formula  symmetry  theory  result  observed
tetragonal pentatitanium trisilicide  I4/mcm, #140  DFT (r2SCAN)  volume 15.4 Å3/atom  Ti5Si3 (P63/mcm): volume = 15.57 Å³/atom (diffraction)
BaCaBi2  Imm2  DFT (r2SCAN)  net magnetization 0.00 μB/atom  -
Hf9Fe2Ni6  P-31m  DFT (r2SCAN)  maximum local magnetic moment 1.38 μ_B; volume magnetization μ_0M 0.00 T; modulus of the electron spin polarization P(E_F) 0.0 %; magnetic energy difference ΔE = E_other − E_FM (lowest-energy other order) -24 meV per magnetic atom  -
orthorhombic CuGa  Cmcm, #63  r2SCAN+rVV10  net magnetization 0.00 μB/atom  -